Within HSEsol, Y3SbS2 (space group Immm) is found to have an electronic DOS in a window of about ±0.2 eV centered on the Fermi energy of 0.337 states/eV per atom. PdNi2Al (space group P4/mmm) (under 7.5 GPa pressure) was studied in WC, where its electronic DOS in a window of about ±0.2 eV centered on the Fermi energy equals 0.872 states/eV per atom, its average electron speed at the Fermi level equals 2.639 10⁵ m/s, its DOS spin polarization near E_F equals -39.98 % and its maximum local spin moment equals 0.291 μB. Within MS1, Sr2MnO3 (space group Immm) ([010] axis strained uniaxially by -0.5%) is found to have an electronic DOS in a window of about ±0.2 eV centered on the Fermi energy of 0.131 states/eV per atom, a DOS spin polarization near E_F of 11.22 % and a maximum local spin moment of 3.104 μB. Within DFT-r2SCAN, AuAg (space group I41/amd) is found to have an electronic DOS in a window of about ±0.2 eV centered on the Fermi energy of 0.269 states/eV per atom, an average electron speed at the Fermi level of 12.16 10⁵ m/s, an unscreened plasma energy averaged over polarisation directions of 8.216 eV, a basal-plane Drude plasma energy ħω_p of 7.893 eV, a Drude plasma energy ħω_p along the c axis of 8.828 eV and a ρ_0λ averaged over transport directions of 9.867 10⁻¹⁶ Ω m². Experimentally, Au0.5Ag0.5 (alloy, Fm-3m) has a plasma energy of 9.02 eV (film, Drude term of a Drude plus two-critical-point model). Within DFT-PBEsol, W3Si4 (space group I4/mmm) ([110]–[001] shear strain: +2.25%) is found to have an electronic DOS in a window of about ±0.2 eV centered on the Fermi energy of 0.167 states/eV per atom, an E_strained − E_unstrained of 4.808 meV per atom and a shearing stress of 5.016 GPa. CuInBi (space group P63mc) was studied in MS2, where its electronic DOS in a window of about ±0.2 eV centered on the Fermi energy equals 0.454 states/eV per atom. Within WC, Cu2O (space group Fm-3m) is found to have an electronic DOS in a window of about ±0.2 eV centered on the Fermi energy of 1.410 states/eV per atom and an average electron speed at the Fermi level of 1.102 10⁵ m/s. Ta3Hg (space group Pm-3n) was studied in r2SCAN-L, where its electronic DOS in a window of about ±0.2 eV centered on the Fermi energy equals 1.596 states/eV per atom. LaPd2Si (space group R-3m) (on the lattice of LaPd2Ga) was studied in TM, where its electronic DOS in a window of about ±0.2 eV centered on the Fermi energy equals 0.626 states/eV per atom and its average electron speed at the Fermi level equals 4.871 10⁵ m/s. BaLaPd2P2 (space group P-3m1) was studied in DFT-PBEsol, where its electronic DOS in a window of about ±0.2 eV centered on the Fermi energy equals 0.262 states/eV per atom, its Voigt–Reuss–Hill shear modulus equals 39.65 GPa, its Young's modulus E in the Hill approximation equals 103.9 GPa, its C11 equals 168.3 GPa, its C12 equals 88.92 GPa and its C13 equals 49.34 GPa. L10 NiPd was studied in HISS (remark: doubtful: it relaxed to a cell whose proportions differ from the given one's by over 8%), where its electronic DOS in a window of about ±0.2 eV centered on the Fermi energy equals 0.342 states/eV per atom, its DOS spin polarization near E_F equals -51.53 % and its maximum local spin moment equals 1.496 μB. Er3Sb2Te (space group P-3m1) was studied in DFT-HSE06, where its electronic DOS in a window of about ±0.2 eV centered on the Fermi energy equals 0.291 states/eV per atom, its DOS spin polarization near E_F equals -1.70 % and its maximum local spin moment equals 3.022 μB. GaSi2Ge (space group R3m) was studied in DFT (LDA), where its electronic DOS in a window of about ±0.2 eV centered on the Fermi energy equals 0.372 states/eV per atom and its average electron speed at the Fermi level equals 10.66 10⁵ m/s. Au2As (space group Fm-3m) was studied in DFT-PBEsol, where its electronic DOS in a window of about ±0.2 eV centered on the Fermi energy equals 0.287 states/eV per atom, its average electron speed at the Fermi level equals 8.347 10⁵ m/s, its unscreened plasma energy averaged over polarisation directions equals 5.254 eV and its ρ_0λ averaged over transport directions equals 15.44 10⁻¹⁶ Ω m². Within mBEEF, HfRhNiZn (space group I-4m2) is found to have an electronic DOS in a window of about ±0.2 eV centered on the Fermi energy of 0.317 states/eV per atom and an average electron speed at the Fermi level of 6.186 10⁵ m/s. Within DFT-r2SCAN, Ti2Nb3 (space group R-3m) (on the lattice of Ti2W3) is found to have an electronic DOS in a window of about ±0.2 eV centered on the Fermi energy of 1.326 states/eV per atom, an unscreened plasma energy averaged over polarisation directions of 5.442 eV, a basal-plane Drude plasma energy ħω_p of 5.618 eV, a Drude plasma energy ħω_p along the c axis of 5.072 eV, a ρ_0λ averaged over transport directions of 7.198 10⁻¹⁶ Ω m² and a bulk resistivity × MFP, basal plane of 6.751 10⁻¹⁶ Ω m². Within DFT-r2SCAN, MgCdPd3Si (space group R3m) ([1-100] axis strained uniaxially by -0.8%) is found to have an electronic DOS in a window of about ±0.2 eV centered on the Fermi energy of 0.195 states/eV per atom, an E_strained − E_unstrained of 0.506 meV per atom and a uniaxial stress (tension positive) of -1.243 GPa. Within DFT-PBEsol, FeGe2 (space group I4/mcm) (ε = -2.4% along [001], all other strain components zero) is found to have an electronic DOS in a window of about ±0.2 eV centered on the Fermi energy of 0.452 states/eV per atom, a DOS spin polarization near E_F of -26.78 %, a maximum local spin moment of 1.171 μB, an E_strained − E_unstrained of 8.038 meV per atom and a uniaxial stress (tension positive) of -8.128 GPa. As measured, unstrained FeGe2 (I4/mcm) has an ordered moment of 1 μB (for Fe, 4.2 K, approximate). Zr6AgP2 (space group P-62m) was studied in DFT-HSE06, where its electronic DOS in a window of about ±0.2 eV centered on the Fermi energy equals 0.622 states/eV per atom. Within optPBE-vdW, Ti4RuCu (space group P4/mmm) (in the Ti4RuAg lattice) is found to have an electronic DOS in a window of about ±0.2 eV centered on the Fermi energy of 0.689 states/eV per atom. SrAuCuGe2 (space group I-4m2) (+2.25% biaxial strain in the (001) plane) was studied in DFT-r2SCAN, where its electronic DOS in a window of about ±0.2 eV centered on the Fermi energy equals 0.310 states/eV per atom, its E_strained − E_unstrained equals 7.871 meV per atom and its mean biaxial stress (tension positive) equals 2.732 GPa. Mo6PtAg (space group Pm-3) was studied in DFT-HSE06, where its electronic DOS in a window of about ±0.2 eV centered on the Fermi energy equals 0.519 states/eV per atom. Pd2In3 (space group P-3m1) ([0001] axis strained uniaxially by -1.2%) was studied in r2SCAN+SOC, where its electronic DOS in a window of about ±0.2 eV centered on the Fermi energy equals 0.283 states/eV per atom, its E_strained − E_unstrained equals 1.178 meV per atom and its uniaxial stress (tension positive) equals -1.397 GPa. Cu2SnS3 (space group Imm2) ((001) biaxial strain, ε_∥ = +2%, ε_⊥ = 0) was studied in PBEsol+D3(BJ), where its electronic DOS in a window of about ±0.2 eV centered on the Fermi energy equals 0.084 states/eV per atom. Hf4CO (space group P2/m) was studied in DFT-r2SCAN, where its electronic DOS in a window of about ±0.2 eV centered on the Fermi energy equals 0.666 states/eV per atom, its Voigt–Reuss–Hill shear modulus equals 99.70 GPa, its Young's modulus E in the Hill approximation equals 250.8 GPa, its Hill-averaged Poisson ratio equals 0.258, its longitudinal sound speed in the polycrystalline material equals 4.847 km s⁻¹ and its isotropic aggregate V_S equals 2.770 km s⁻¹. ScPdPtSn (space group F-43m) was studied in HSE12s+SOC, where its electronic DOS in a window of about ±0.2 eV centered on the Fermi energy equals 0.346 states/eV per atom and its average electron speed at the Fermi level equals 7.116 10⁵ m/s. Within DFT-r2SCAN, NbWAsP (space group Imm2) is found to have an electronic DOS in a window of about ±0.2 eV centered on the Fermi energy of 0.401 states/eV per atom, an average electron speed at the Fermi level of 4.840 10⁵ m/s, an unscreened plasma energy averaged over polarisation directions of 4.236 eV and a ρ_0λ averaged over transport directions of 15.26 10⁻¹⁶ Ω m². InGa4As2Sb3 (space group R3m) (+1.5% uniaxial strain along [0001]) was studied in rev-vdW-DF2, where its electronic DOS in a window of about ±0.2 eV centered on the Fermi energy equals 0.030 states/eV per atom. Mo2AuC (space group R-3m) (in the Nb2AuC lattice) was studied in WC, where its electronic DOS in a window of about ±0.2 eV centered on the Fermi energy equals 0.723 states/eV per atom and its average electron speed at the Fermi level equals 3.675 10⁵ m/s. TiMo5AlAg (space group Pmm2) was studied in DFT-PBEsol, where its electronic DOS in a window of about ±0.2 eV centered on the Fermi energy equals 0.945 states/eV per atom, its Voigt–Reuss–Hill shear modulus equals 88.40 GPa, its Young's modulus E in the Hill approximation equals 233.7 GPa, its Hill-averaged Poisson ratio equals 0.322, its longitudinal sound speed in the polycrystalline material equals 6.115 km s⁻¹ and its isotropic aggregate V_S equals 3.136 km s⁻¹. HfCoCuSi2 (space group I-4m2) was studied in DFT-HSE06, where its electronic DOS in a window of about ±0.2 eV centered on the Fermi energy equals 0.451 states/eV per atom. W2Rh3Zn (space group P4/mmm) was studied in HISS, where its electronic DOS in a window of about ±0.2 eV centered on the Fermi energy equals 0.375 states/eV per atom.